First-principles data

Q: What does r2SCAN meta-GGA give for the InNi2Co2Sb(11-20) surface (P-6m2) (film thickness 4.2 Å) (remark: not the ground state)?
A: The net magnetic moment is 0.84 μB per atom.

Task: estimate the LDA+U+SOC result for MnCsBr3 (P63/mmc) (remark: not the ground state).
Answer: net magnetic moment 1.00 μB per atom

Q: What does r2SCAN meta-GGA give for Ni2CoRuFe3 (Amm2)?
A: The net magnetic moment is 1.86 μB per atom.

Q: What does HSE06 hybrid DFT give for the (100) surface of CaCoNiGe2 (I-4m2) (5.9 Å film)?
A: The net magnetic moment is 0.27 μB per atom.

Task: estimate the HISS result for HfZrVTe2Se4 (P1).
Answer: net magnetic moment 0.18 μB per atom

Task: estimate the r2SCAN meta-GGA result for Ni9PtFeMn (Amm2).
Answer: net magnetic moment 1.13 μB per atom

Task: estimate the HSE06 hybrid DFT result for the IrFe2(100) surface (C2/m) (film thickness 12.5 Å).
Answer: net magnetic moment 2.44 μB per atom

Task: estimate the HSE12s result for a (100) film of Co3Si (~8 Å thick, outermost Co replaced by Rh).
Answer: net magnetic moment 0.74 μB per atom

Task: estimate the r²SCAN+rVV10 result for ReFeSr2O6 (I4/m) (remark: doubtful).
Answer: net magnetic moment 0.30 μB per atom
As measured, it has a saturation moment per atom of 0.27 μB (double perovskite, 4.2 K).

Q: What does DFT (PBEsol) give for the VLa2MgO6(11-20) surface (R-3) (film thickness 5.5 Å)?
A: The net magnetic moment is 0.10 μB per atom.

Q: What does HISS give for the (100) surface of NaFeF3 (Pnma) (11.3 Å film)?
A: The net magnetic moment is 0.80 μB per atom.

Q: What does r2SCAN meta-GGA give for AuRhFe2 (I4/mmm)?
A: The net magnetic moment is 1.79 μB per atom.

Task: estimate the HSE06 hybrid DFT result for Al3Mn4Ta (P4/mmm).
Answer: net magnetic moment 1.56 μB per atom

Task: estimate the r2SCAN meta-GGA result for the FeCuCa2O3Se(100) surface (P4/nmm) (film thickness 7.6 Å).
Answer: net magnetic moment 0.61 μB per atom

Task: estimate the r2SCAN meta-GGA result for L12 Ni3Cr.
Answer: net magnetic moment 0.55 μB per atom

Task: estimate the r2SCAN meta-GGA result for the TiWHf2O8(100) surface (Imm2) (film thickness 10.0 Å) (remark: doubtful).
Answer: net magnetic moment 0.17 μB per atom

Task: estimate the SCAN+rVV10 result for the (110) surface of Nb2MoCo (P4/mmm) (8.9 Å film).
Answer: net magnetic moment 0.28 μB per atom

Task: estimate the r²SCAN+rVV10 result for a sheet of MnS2 (P-3m1) (2 layers).
Answer: net magnetic moment 1.00 μB per atom

Q: What does r2SCAN meta-GGA give for Ni4PtFe2Mn (Amm2)?
A: The net magnetic moment is 1.66 μB per atom.

Task: estimate the DFT-LDA result for MnB4 (Pnnm).
Answer: net magnetic moment 0.11 μB per atom

Q: What does HSE06 hybrid DFT give for Zn2Eu (Imma)?
A: The net magnetic moment is 2.46 μB per atom.

Task: estimate the r2SCAN meta-GGA result for the Pt2CoRh6(100) surface (C2/m) (film thickness 16.2 Å).
Answer: net magnetic moment 0.66 μB per atom

Q: What does r2SCAN meta-GGA give for D022 Pt3V (I4/mmm)?
A: The net magnetic moment is 0.25 μB per atom.
When Pt3V (I4/mmm) is measured, the saturation moment per atom is 0.025 μB (4.2 K, high-field magnetization to 150 kOe).

Q: What does N12-SX give for NiCdF4 (Cmmm)?
A: The net magnetic moment is 0.33 μB per atom.